Simulation summary

r2SCAN, against HSE06's band edges predicts that the point defect F$_{\mathrm{i}}$ in AlGeAsO$_{6}$ (P4$_{2}$nm) has a donor level below the CBM of 1.81 eV, a defect acceptor level above the valence band edge of 2.11 eV and a distance of the deepest charge transition level from the closer band edge of 1.81 eV.
r²SCAN predicts that the (110) surface plane of V$_{3}$O (P4$_{2}$/mnm) has a surface formation energy of 2.17 J/m2.
RPBE predicts that CsPt$_{3}$Ga$_{4}$ (P4/mmm) (remark: on (001)) has a potential of zero charge (RPBE) of -2.17 V and a C$_{dl}$ (RPBE) of 12.0 μF/cm².
r²SCAN predicts that lanthanum oxide (P4$_{2}$/nmc) has a volume per atom of 18.4 A^3/atom. Measurements on La2O3 (Ia-3) find a volume of 18.62 Å³/atom (diffraction).
r²SCAN predicts that Sc$_{2}$PN (P6$_{3}$/mmc) has a magnetic moment per atom of 0.00 μ_B/atom.
r²SCAN gives Nb$_{2}$Be$_{17}$ (C2/m) a volume per atom of 9.0 A^3/atom.
r²SCAN gives the (11-20) surface of Sr9Lu3ScGa2O18 (P-3c1) an ionisation energy of 3.75 eV.
r²SCAN gives Li$_{3}$Nb$_{6}$O$_{11}$ (P$\bar{3}$m1) a shear modulus μ of 66 GPa and a Young's modulus of 168 GPa.
r2SCAN+D4 gives CuAl$_{2}$O$_{3}$(OH) (Pmn2$_{1}$) a shear modulus μ of 79 GPa and a Young's modulus of 204 GPa.
RPBE predicts that the (001) surface plane of Mg$_{5}$Rh$_{4}$Hg$_{2}$ (I4/mmm) (remark: relaxed again to a c axis 10% longer than its try's) has a RPBE ΔE$_{ads}$(*Cl) of -0.05 eV.
r2SCAN+rVV10 gives the (100) surface plane of Sn$_{2}$GeS$_{3}$ (Pnma) (against: TiO2) (remark: about 0.4 eV less on a face of like energy) an ionisation potential from a semi-local functional of 4.88 eV and an electron affinity (semilocal DFT) of 4.01 eV.
r²SCAN gives Ta$_{15}$SnGeC$_{14}$ (P2$_{1}$/m) a ΔH$_{f}$ of -0.61 eV per atom.
r²SCAN predicts that Al8C3N4 (R-3m) has a bulk elastic modulus of 184 GPa.
r2SCANh predicts that BiGaO3 (R3c) has a theoretical smallest direct gap of 4.50 eV, a crystal density of 9.01 g/cm^3 and a signed distance to the hull of all other phases (positive above) of 58 meV/atom.
r2SCAN+rVV10 gives the (11$\bar{2}$0) surface plane of gamma-indium(III) selenide (remark: a learned potential puts a cut that couldn't be used 0.11 J/m² lower) an electron affinity (semilocal DFT) of 4.53 eV and an ionisation potential from a semi-local functional of 6.06 eV. When In2Se3 (α) is measured, the electron affinity is 3.6 eV (nanostructure, 57 nm thick nanosheet).
r2SCAN+rVV10 predicts that Na$_{6}$Pt$_{2}$Te$_{3}$ (P6/mmm) has a theoretical electronic band gap of 0.00 eV.